Computed values

compound, symmetry, case, method, remark, result, experimental value
trigonal W2InYO8, No. 164, -, MGGAC, doubtful, average electron effective mass 1.27 m_0, -
K3Sc3Se2STe3, Cm, -0.8% uniaxial strain along [100], PBEsol, -, ΔE vs. the undeformed cell 0.332 meV per atom; uniaxial stress σ (positive in tension) -0.482 GPa, -
Mg4Al, I4/m, -, r²SCAN, -, density of states within about 0.2 eV of the Fermi energy 0.382 states/eV per atom, -
tetragonal AgIrBa2C, No. 123, -, rSCAN, -, density of states within about 0.2 eV of the Fermi energy 0.437 states/eV per atom, -
triclinic PtS2Cl6, No. 2, at 6 gigapascals, r2SCAN+D3(BJ), -, maximum first-shell bond length around platinum 2.289 Å; relative change in volume ΔV/V0 -18.26 %, -
rhombohedral BiRbK2F6, No. 146, "(11-20) biaxial strain, ε∥ = +3%, ε⊥ = 0", r²SCAN, -, εs 6.5, -
hexagonal TaN, No. 189, under biaxial strain of -0.8% in the (0001) plane, PET-OMat-S (machine-learned potential), without LO-TO splitting, highest phonon wavenumber at q = 0 (without LO–TO splitting) 685 1/cm, -
trigonal Pb2TiO6, No. 162, -, PBEsol, -, c13 121.8 GPa; c33 196.9 GPa; c44 102.0 GPa; νH 0.302; polycrystalline longitudinal elastic wave velocity vl 5.694 km s⁻¹; S-wave velocity of the polycrystalline material 3.034 km s⁻¹, -
tetragonal BiIn, No. 129, -, LDA, -, average volume per atom 28.5 Å^3/atom, volume = 29.88 Å³/atom (diffraction)
Mg2CdZn3Te6, P3m1, "+2.4% biaxial strain in the (0001) plane, other dimensions held", ωB97X, -, "calculated direct gap Eg,dir 5.908 eV", -
tetragonal Pt2HfMgSr, No. 119, -, HSE12s, -, softest optical mode frequency at q = 0 (negative if unstable) 93.32 1/cm, -
tetragonal HgNaCsS2, No. 119, -, HSE06, -, "calculated direct gap Eg,dir 1.818 eV", -
Hf2InN, R-3m, -, SOGGA, -, formation energy per atom -1.16 eV per atom, -
triclinic CdAgKSeS, No. 2, -, r²SCAN, doubtful: the cell and its end members may not have kept one structure, alloy formation enthalpy from the P2/c parent compounds KAgCdSe2 and KAgCdS2 -0.24 meV per atom, -
cubic RuNb3, No. 225, -, HISS, without LO-TO splitting, highest phonon wavenumber at q = 0 (without LO–TO splitting) 245 1/cm, -
trigonal NaSi, No. 156, -, LDA, -, formation energy per atom 0.01 eV per atom, -